First-principles data

AgCu2In (space group F-43m), at 8 GPa
functional: WC
volume: 14.5 Å3/atom

magnesium tin nitride (space group P3m1)
functional: WC
volume: 14.5 Å3/atom

10H-silicon carbide (space group P3m1)
functional: PBE
volume: 10.5 Å3/atom
measured: volume 10.34 Å³/atom (diffraction)

TiRh (space group R-3m)
functional: PET-OMAD-S (machine-learned potential)
volume: 14.7 Å3/atom
measured: TiRh (P4/mmm): volume 14.60 Å³/atom (diffraction)